| crystal | symmetry | case | method | remark | result | measured |
|---|---|---|---|---|---|---|
| Pt2Al | Pnma, #62 | - | PET-OMat-S (machine-learned potential) | - | shear modulus (Hill average) 67.66 GPa; Young's modulus (Hill average) 182.4 GPa; Poisson's ratio (Hill average) 0.348; longitudinal speed of sound in a polycrystal 4.327 km/s; transverse speed of sound in a polycrystal 2.091 km/s; elastic Debye temperature 284.2 K | - |
| Y2C3N6 | P-1, #2 | - | DD-RSH-CAM | - | calculated widest gap near the Fermi level 4.506 eV; calculated gap between filled and empty levels 4.506 eV | - |
| Li2SeI6 | R-3, #148 | - | rVV10 | - | elastic constant C13 11.20 GPa; elastic constant C33 27.26 GPa; elastic constant C44 7.83 GPa; Poisson's ratio (Hill average) 0.278 | - |
| InGaSSe | Pmn21, #31 | (100) slab, slab thickness = 5.8 Å | HSE06+D3(BJ) | - | calculated band gap 1.27 eV | - |
| YF3 | P-3c1, #165 | point defect Ca_Y, 1/6 substitution | r2SCAN | - | lattice constant a 6.809 Å; lattice constant c 6.964 Å; mean distance from the doped site to its 9 nearest neighbours 2.418 Å; change in volume per atom 1.330 % | - |
| CuTa2O6 | P-1, #2 | - | HISS | not the ground state; doubtful | calculated widest gap near the Fermi level 4.512 eV | CuTa2O6 (phase not stated): band gap 2.4 eV |
| Fe3Ni4Pd | Cmmm, #65 | - | optPBE-vdW | - | density of states within about 0.4 eV of the Fermi level 0.863 states/eV per atom; spin polarisation near the Fermi level -49.34 %; largest spin moment on one atom 2.760 μB | - |
| Yb2H2BrCl | P4mm | - | HSE06 | - | volume 19.2 Å³/atom | - |
| Mg2CdZn2Te5 | I-4m2, #119 | - | PBEsol | - | elastic constant C13 35.38 GPa; elastic constant C33 57.06 GPa; elastic constant C44 20.32 GPa; Poisson's ratio (Hill average) 0.334; longitudinal speed of sound in a polycrystal 3.576 km/s; transverse speed of sound in a polycrystal 1.785 km/s | - |
| SrBiBS4 | C2/m, #12 | (001) slab, slab thickness = 14.6 Å | WC | doubtful: it includes the strain energy of another functional's geometry | surface energy 0.16 J/m2 | - |
| ZrTi3Pt4Pd8 | I4/mmm, #139 | - | PET-OMAD-S (machine-learned potential) | - | volume 14.9 Å³/atom | - |
| SbRh3 | Pm-3m | - | r2SCAN | - | volume 15.2 Å³/atom | - |
| Mo2SSeTe2 | - | 2D slab | N12 | doubtful | ionization energy 4.89 eV | - |
| In3Ga2N5 | Cm | Si substituting for N (site 2 of 5), 1 in 15 | r2SCAN | - | substitution energy 3.85 eV | - |
| Rb2CdGe | Cmcm | As substituting for Ge, 1 in 8 | SG4 | doubtful: it includes the strain energy of another functional's geometry | substitution energy -0.77 eV | - |
| Sc6AgTe2 | P-62m, #189 | - | r2SCAN+rVV10 | - | volume 22.4 Å³/atom | Sc6AgTe2 (Pnma): volume 23.34 Å³/atom (diffraction) |